Computed values

We ran PET-OMat-S (machine-learned potential) on As2 In5 N3 (R$\bar{3}$m, #166) and found that its cell volume per atom is 17.1 Å³ per atom.
We ran SevenNet-l3i5 (machine-learned potential) on As2 Br1 Cl1 Pb4 (P2/m, #10) and found that its cell volume per atom is 30.4 Å³ per atom.
When unstrained Ag2GeS3 (Cmc21) is measured, the volume is 22.06 Å³/atom (diffraction). When Ag2GeS3 (Cc) (+1% biaxial strain in the (010) plane) is calculated with GGA-PBEsol, the cell volume per atom is 21.7 Å³ per atom.
We ran vdW-DF-C09 on CaCu4In (F-43m) and found that its cell volume per atom is 15.2 Å³ per atom.
We ran HSE06+D3 on Mo2 Se6 W1 (Cm, #8) and found that its cell volume per atom is 20.2 Å³ per atom.
When Ba2 Bi1 O6 Ta1 (R$\bar{3}$, #148) (+1% (10$\bar{1}$0) biaxial strain) is calculated with r²SCAN, the cell volume per atom is 15.9 Å³ per atom.
We ran CAM-B3LYP+SOC on Ag2 K1 O4 P1 (I$\bar{4}$2m, #121) and found that its cell volume per atom is 14.8 Å³ per atom.
When Al1 In2 O6 Sc1 (R$\bar{3}$, #148) is calculated with r2SCAN+rVV10, the cell volume per atom is 11.1 Å³ per atom.